Computed values

crystal & space group & system & theory & remark & theoretical band gap [eV] & observed \\
\hline
ordered Sn₀.₁Si₀.₉ & I4̄, No. 82 & - & hybrid DFT (HSE06) & - & 1.15 & - \\
ZnGePAs & R3m, No. 160 & at 4 GPa & HISS & doubtful & 0.33 & - \\
BaRh₃B₂ & P6/mmm, No. 191 & - & r²SCAN+SOC & - & 0.00 & - \\
Ga₂PbBr₆ & R3, No. 146 & -4.5% biaxial strain in the (0001) plane, other dimensions held & r²SCANh & - & 3.70 & - \\
Be₃Zn₂SeTe₄ & R3m, No. 160 & -2.25% uniaxial strain along [11-20] & DFT-PBEsol & - & 1.06 & - \\
ZnV₂N₄ & Fd3̄m, No. 227 & on the lattice of ZnTa2N4 & v2-sregTM & - & 0.00 & - \\
Ru₂AuGa₄ & I4/mmm, No. 139 & - & AM05 & - & 0.00 & - \\
AlBN₂ & P4̄m2, No. 115 & at 2 GPa & SCAN & - & 3.18 & - \\
RbLiZrF6 & P312 & - & GW (G0W0@PBEsol) & - & 10.96 & - \\
ordered In₀.₂₅Al₀.₇₅N & Pm, No. 6 & +2% biaxial strain in the (010) plane & DD-RSH-CAM & - & 3.47 & - \\
ZnSe & I4/m, No. 87 & - & HSE12 & - & 2.68 & ZnSe (F-43m): band gap = 2.58 eV (298 K) \\
Co7Ge & Fm-3m & - & hybrid DFT (HSE06) & - & 0.00 & - \\
NbGaF₆ & P312, No. 149 & - & hybrid DFT (HSE06) & - & 4.16 & - \\
Cs₂NaYCl₆ & Fm3̄m, No. 225 & - & HSE12 & - & 7.04 & - \\
CaPdGa₂Si & I4mm, No. 107 & - & hybrid DFT (HSE06) & - & 0.00 & - \\
AgCuZn₂ & Pmmn, No. 59 & on the lattice of PdCuZn2 & AM05 & - & 0.00 & - \\
TiNiSi₂ & P4/nmm, No. 129 & - & hybrid DFT (HSE06) & - & 0.00 & - \\
In₂Ga₂S₃Se & Cm, No. 8 & +1% biaxial strain in the (100) plane & HISS & - & 2.01 & - \\
AlCu₃ & R3̄m, No. 166 & - & DFT-PBEsol & - & 0.00 & - \\
ScIn₂S₄ & Imma, No. 74 & - & DFT-PBEsol & - & 0.00 & - \\
AgGaO₂ & I4̄2d, No. 122 & - & DFT (r2SCAN) & - & 0.45 & AgGaO2 (R-3m): optical gap = 2.38 eV (optical onset) \\
Sn₃Ge₃SeS₃Te₂ & Cm, No. 8 & - & hybrid DFT (HSE06) & - & 0.31 & - \\
As₂SSe₂ & C2/m, No. 12 & - & HSE06+D3(BJ) & - & 1.12 & As2SSe2 (amorphous): optical gap = 1.94 eV \\
Mn2CoIn & F-43m & - & DFT-PBEsol & not the ground state & 0.00 & - \\
La₄Se₃SAt₄ & Cm, No. 8 & - & DD-RSH-CAM & - & 3.45 & - \\
F & C2/m, No. 12 & at 1.5 GPa & DD-r²SCANH & - & 11.06 & - \\
MoNi6Al & P4/mmm & - & hybrid DFT (HSE06) & - & 0.00 & - \\
Zn4SSe2Te & P-4m2 & - & rMGGAC & - & 2.39 & - \\
Pd₂AuAgSn & P3m1, No. 156 & on the lattice of Pd2AuInSn & optB88-vdW & - & 0.00 & - \\
BaPdZn₂Si & I4mm, No. 107 & - & DFT (LDA) & - & 0.00 & - \\
HfVAl₂ & I4/mmm, No. 139 & - & WC & - & 0.00 & - \\
Cs₃AuI₂ & Immm, No. 71 & - & DFT-PBEsol & - & 3.28 & - \\